| Compound | Space group | Case | experiment | Functional | Remark | Result |
|---|---|---|---|---|---|---|
| zinc-blende SiC | - | - | volume 10.35 Å³/atom (diffraction) | PBEsol | - | cell volume per atom 10.3 Å³ per atom |
| MoW2Nb2 | C2/m | -3% equibiaxial strain in (001) | - | LDA | - | unit cell dimension a 12.67 Å; lattice constant b 4.353 Å; cell length c 2.858 Å; density ρ 13.81 g/cm³; average distance from each atom to its closest neighbor 2.637 Å; shortest bond length from Mo to its first coordination sphere 2.651 Å |
| In2TeS | Ima2 | - | - | PBE | doubtful: it includes the strain energy of another functional's geometry | heat of formation -0.35 eV/atom |
| ZnMg5S6 | C2/m | -1% axial strain in the [100] direction | - | r2SCAN | - | harmonic mean of the directional hole effective masses 0.699 m₀; total energy per atom referenced to zero strain 0.762 meV/atom; uniaxial stress (+ tensile, − compressive) -1.410 GPa |
| spinel Al2CdO4 | - | +1.6% [001] uniaxial strain, lateral dimensions fixed | - | PBEsol | without LO-TO splitting | highest Γ-point phonon frequency 748 cm-1 |
| YSbTeSe | R3m | - | - | SevenNet-l3i5 (machine-learned potential) | - | elastic modulus C11 30.00 GPa; elastic modulus C12 99.63 GPa; elastic modulus C13 36.89 GPa; elastic modulus C33 39.01 GPa; elastic modulus C44 -138.3 GPa |
| HfSi3O8 | P2/m | - | - | PBE | - | elastic Debye temperature θD 815.7 K |
| Zr2BiNaO6 | R3 | - | - | PBEsol | - | me* 0.66 m₀ |
| K2ClBr | R-3m | -0.8% equibiaxial strain in (0001) | - | PBEsol | - | calculated smallest direct gap 4.329 eV |
| Al5Co2Ru3 | P2/m | +1% axial strain in the [100] direction | - | PBE | - | electronic DOS in a window of about ±0.2 eV centered on the Fermi energy 0.628 states/eV per atom; total energy per atom referenced to zero strain 0.959 meV/atom; uniaxial stress (+ tensile, − compressive) 2.543 GPa |
| MgCdWGeO6 | R3 | - | - | PET-OMat-S (machine-learned potential) | - | cell volume per atom 13.0 Å³ per atom |
| BiInNi4 | P-6m2 | - | - | WC | - | electronic DOS in a window of about ±0.2 eV centered on the Fermi energy 0.742 states/eV per atom |